Task: estimate the LDA result for orthorhombic HfZrO4 (Pmmn, orthorhombic) (remark: doubtful).
Answer: hole mass (harmonic mean over directions) 1.158 m_e

Task: estimate the GW (G₀W₀@PBE) result for Cu2O (Pn-3m) (+1% uniaxial strain along [111]).
Answer: calculated smallest direct gap 1.010 eV
As measured, unstrained Cu2O (cubic, Pn-3m) has a band gap of 2.17 eV (298 K).

Q: What does rev-vdW-DF2 give for monoclinic HfSSe (C2/m, monoclinic)?
A: The calculated band gap is 0.5 eV.

Task: estimate the PBEsol result for rhombohedral TiVO4 (R-3m, rhombohedral).
Answer: net moment 0.2 μB/atom

Q: What does PBEsol give for tetragonal Ba2FeMoSe6 (I4/m, tetragonal) (remark: doubtful: the average over energy may be far from the value at the Fermi level itself, and can even change the other way)?
A: The density of states within about 0.2 eV of the Fermi level is 0.507 states/eV per atom.

Task: estimate the AM05 result for LuCoNiO4 (R3m).
Answer: density of states within about 0.2 eV of the Fermi level 0.620 states/eV per atom, spin polarisation near the Fermi level -76.52 % and largest spin moment on one atom 1.457 μB

Task: estimate the HSE06@PBE result for orthorhombic GaB3N3P (Pmm2, orthorhombic).
Answer: calculated band gap 2.4 eV

Task: estimate the PBE result for orthorhombic Ca5Mn17Sn8 (Amm2, orthorhombic).
Answer: volume 20 Å³/atom

Task: estimate the PBE result for Al4P3As (R3m) (-2% uniaxial strain along [1-100]).
Answer: hole mass (harmonic mean over directions) 0.335 m_e, energy relative to the unstrained cell 3.283 meV/atom and uniaxial stress, positive in tension -2.391 GPa

Q: What does r²SCAN+rVV10 give for tetragonal PtFeCo3Ni3 (P4mm, tetragonal)?
A: The net moment is 1.4 μB/atom.

Q: What does LDA give for rock-salt SrTe (Fm-3m) (+2.4% uniaxial strain along [001])?
A: The volume is 35 Å³/atom.

Task: estimate the PET-OMat-S (machine-learned potential) result for monoclinic Sn3Ge2SiN8 (C2/m, monoclinic) (+1% [001] uniaxial strain).
Answer: energy relative to the unstrained cell 1.110 meV/atom and uniaxial stress, positive in tension 3.127 GPa

Task: estimate the GW (G₀W₀@PBE) result for rhombohedral GaAlN2 (R-3m, rhombohedral) (under an applied pressure of 6 GPa).
Answer: calculated band gap 3.9 eV

Task: estimate the PET-OMAD-S+D3(BJ) (machine-learned potential) result for MgZnW2O8 (P2).
Answer: volume 11 Å³/atom

Q: What does PBEsol give for zinc-blende AlN (+0.8% [111] uniaxial strain)?
A: The volume is 11 Å³/atom.
When unstrained AlN (P63mc) is measured, the volume is 10.43 Å³/atom (diffraction).

Q: What does PBE give for tetragonal TaMoCo6 (P4/mmm, tetragonal) (+3% equibiaxial strain in (001))?
A: The volume is 12 Å³/atom.

Task: estimate the r2SCAN result for hexagonal Pt6GeSi2 (P-6, hexagonal) (+3% equibiaxial strain in (0001)).
Answer: lattice constant a 6.731 Å, lattice constant c 3.449 Å, density 15.94 g/cm³, mean distance to the nearest neighbour 2.489 Å, shortest distance from Si to its first shell of neighbours 2.451 Å and longest distance from Si to its first shell of neighbours 2.657 Å

Q: What does PBE+D3 give for monoclinic BiSbTe3 (Cm, monoclinic)?
A: The volume is 34 Å³/atom.

Task: estimate the PBEsol result for orthorhombic ZrSi3CGe3 (Pmm2, orthorhombic).
Answer: density 4.325 g/cm³, mean distance to the nearest neighbour 2.181 Å, lattice constant a 3.872 Å, lattice constant b 7.058 Å, lattice constant c 5.695 Å and mean distance from the Zr site to its 4 nearest neighbours 2.442 Å

Q: What does PBEsol give for monoclinic Ni8Ge3Si5 (Cm, monoclinic) (-1.6% [010] uniaxial strain)?
A: The lattice constant a is 11.30 Å, the lattice constant b is 6.616 Å, the lattice constant c is 5.256 Å, the density is 6.998 g/cm³, the mean distance to the nearest neighbour is 2.286 Å and the shortest distance from Si to its first shell of neighbours is 2.263 Å.

Q: What does PBEsol give for orthorhombic WMo3Ir2Pt2 (Pmm2, orthorhombic)?
A: The volume is 15 Å³/atom.

Q: What does PBE give for monoclinic PtWSe4 (P2/m, monoclinic)?
A: The density of states within about 0.2 eV of the Fermi level is 0.536 states/eV per atom.

Q: What does PBE give for monoclinic HfSiO4 (P21, monoclinic)?
A: The mean electron mass is 1.18 m_e.

Q: What does BLYP give for tetragonal Co3Pt2Cu3 (P-4m2, tetragonal) (+2.25% [001] uniaxial strain)?
A: The density of states within about 0.2 eV of the Fermi level is 1.042 states/eV per atom, the spin polarisation near the Fermi level is -64.39 % and the largest spin moment on one atom is 1.726 μB.